Simulation summary

HSE06@PBE predicts that MgZn3O4 (space group Pm) (-0.75% uniaxial strain along [001]) has a theoretical bandgap of 3.14 eV. Experimentally, Mg0.25Zn0.75O (alloy, wurtzite, P63mc) has a band gap of 3.8 eV (film, 300 K, optical absorption).